DFT results

crystal & space group & case & method & remark & result & experiment \\
\hline
monoclinic ordered Sn$_{0.5}$Ge$_{0.5}$SSe & Pm, #6 & +0.8% uniaxial strain along [001] & PBE+D3(BJ) & - & volume per atom 22.5 Å³ per atom & - \\
rhombohedral ordered Cs$_2$Hg$_{0.5}$Cd$_{0.5}$Te & R$\bar{3}$m, #166 & +2% biaxial strain in the (0001) plane & HSE06@PBE & doubtful: the k-points may have missed a band edge, or a crossing of bands & computed E$_g$ 2.27 eV & - \\
cubic Co$_3$GaN & Pm$\bar{3}$m, #221 & - & DFT-PBEsol & - & single-crystal elastic constant C44 88.75 GPa; maximum site-projected spin moment 0.797 μB; Poisson's ratio ν$_H$ in the Hill approximation 0.306; polycrystalline longitudinal sound velocity 6.705 km/s; aggregate shear-wave velocity V$_S$ 3.543 km/s; elastic Debye temperature θ$_D$ 545.5 K & - \\
monoclinic TiSi$_3$O$_8$ & P2/m, #10 & - & SevenNet-l3i5 (machine-learned potential) & - & volume per atom 8.7 Å³ per atom & - \\
trigonal ordered Sn$_{0.25}$Ge$_{0.75}$ & P3m1, #156 & - & PBEsol+SOC & - & volume per atom 25.9 Å³ per atom & - \\
InGaO$_3$ II & - & - & DFT-PBEsol & - & electron effective mass 0.19 m₀ & - \\
orthorhombic TiWSiGe & Pmm2, #25 & - & DFT-PBEsol & - & volume per atom 14.9 Å³ per atom & - \\
rhombohedral ordered HfS$_{1.75}$Se$_{0.25}$ & R3m, #160 & - & rSCAN & doubtful: it includes the strain energy of another functional's geometry & formation enthalpy -1.79 eV per atom & - \\
orthorhombic Ba$_3$Zr$_2$SnO$_9$ & Cmmm, #65 & - & SevenNet-l3i5 (machine-learned potential) & - & volume per atom 15.2 Å³ per atom & - \\
BaSnZr2O6 & I-42m & - & DFT-r2SCAN & - & computed minimum direct band gap 3.037 eV & - \\
monoclinic GaAl$_2$N$_3$ & Cm, #8 & -0.75% biaxial strain in the (010) plane & DFT (LDA) & - & directionally averaged hole effective mass (harmonic mean) 0.649 m₀ & - \\
rhombohedral ordered Zn$_{0.5}$Cd$_{0.5}$Ga$_{0.5}$Al$_{1.5}$O$_4$ & R3m, #160 & -0.75% biaxial strain in the (0001) plane & DFT-r2SCAN & - & softest optical mode frequency at q = 0 (negative if unstable) 153.2 cm⁻¹ & - \\
rhombohedral BaSrOS & R3m, #160 & - & DFT-PBE & - & bulk modulus K 54 GPa & - \\
tetragonal Ca$_3$Cu$_2$O$_4$Cl$_2$ & I4/mmm, #139 & +1.2% uniaxial strain along [001] & PET-OMat-S (machine-learned potential) & - & elastic strain energy 0.131 meV/atom; tension-positive uniaxial stress 0.311 GPa & - \\
pyrite-type SnO2 & Pa-3 & - & DFT-PBE & - & volume per atom 11.4 Å³ per atom & SnO2 (P42/mnm): volume 11.97 Å³/atom (diffraction) \\
TiSiO4 & Cmmm & - & DFT-PBE & - & softest optical mode frequency at q = 0 (negative if unstable) -31.02 cm⁻¹ & - \\
face-centered cubic Pt & - & - & DFT-PBE & - & bulk modulus K 252 GPa & bulk modulus 277 GPa (isothermal) \\
tetragonal In$_2$AlP$_3$ & I$\bar{4}$m2, #119 & - & DFT-HSE06 & - & computed E$_g$ 1.97 eV & - \\
orthorhombic FePtNi$_2$ & Pmmm, #47 & - & MACE-MPA-0 (machine-learned potential) & - & volume per atom 12.6 Å³ per atom & - \\
monoclinic ScCu$_2$InO$_4$ & C2/m, #12 & -3% biaxial strain in the (001) plane, other dimensions held & DFT (LDA) & doubtful & directionally averaged hole effective mass (harmonic mean) 2.696 m₀; elastic strain energy 32.41 meV/atom & - \\
MgCu2-type ZrW$_2$ & - & +2.25% biaxial strain in the (001) plane & PET-MAD-S 1.6 (machine-learned potential) & - & volume per atom 19.1 Å³ per atom & unstrained ZrW2 (Fd-3m): volume 18.40 Å³/atom (diffraction) \\
tetragonal ordered Sc$_{0.6}$Ga$_{0.4}$N & I4/mmm, #139 & +2.4% biaxial strain in the (001) plane & DFT-r2SCAN & - & computed minimum direct band gap 0.889 eV & - \\
hexagonal Mg$_{14}$AlSb & P$\bar{6}$m2, #187 & - & optB88-vdW & - & DOS within ~0.4 eV of E$_F$ 0.402 states/eV per atom & - \\
monoclinic ZrTiN$_2$O & Cm, #8 & +0.8% uniaxial strain along [100] & MACE-MPA-0 (machine-learned potential) & - & volume per atom 11.4 Å³ per atom & - \\
fluoroperovskite CsCaF$_3$ & - & +3.38% shear strain between [110] and [001] & GW (G0W0@PBE) & - & computed minimum direct band gap 10.46 eV & - \\
trigonal MgSiAs$_2$ & P3m1, #156 & - & DFT-PBE & - & softest optical mode frequency at q = 0 (negative if unstable) 51.71 cm⁻¹ & - \\
tetragonal Pd$_3$Ni$_3$Mn$_2$N$_2$ & P4mm, #99 & +0.8% uniaxial strain along [001] & DFT-PBE & - & volume per atom 12.7 Å³ per atom & - \\
Bi3SbSe6 & R-3m & - & optB86b-vdW & - & volume per atom 28.4 Å³ per atom & - \\
tetragonal Mn$_3$Al & I4/mmm, #139 & +1% biaxial strain in the (001) plane & DFT-PBEsol & - & lattice parameter a 3.789 Å; c lattice constant 6.685 Å; density ρ 6.636 g/cm^3; nearest-neighbor distance averaged over all atoms 2.526 Å; shortest Al–neighbor distance in the first coordination shell 2.526 Å; distance from Al to its farthest first-shell neighbor 2.680 Å & - \\
cubic perovskite KNiF3 & Pm-3m & - & DFT-PBE & - & bulk modulus K 76 GPa & bulk modulus 85.07 GPa (perovskite, 298 K, adiabatic, ultrasonic pulse) \\
Ni2In-type BaH$_2$ & - & - & DFT-r2SCAN & - & E − E(Pnma) 24.27 meV/atom & - \\
Cd2HgSeTe2 & P3m1 & - & Stillinger-Weber (force field) & - & bulk modulus K 46 GPa & - \\